Experimentally, TlPdY (P-62m) has a volume of 21.67 Å³/atom (diffraction). When TlPdY in P-62m, No. 189 is calculated with r2SCAN, the mean atomic volume is 22.1 A^3/atom.

We ran r2SCAN+rVV10 on ThPSe in P21/c, No. 14 and found that its total magnetic moment per atom is 0.00 μB per atom.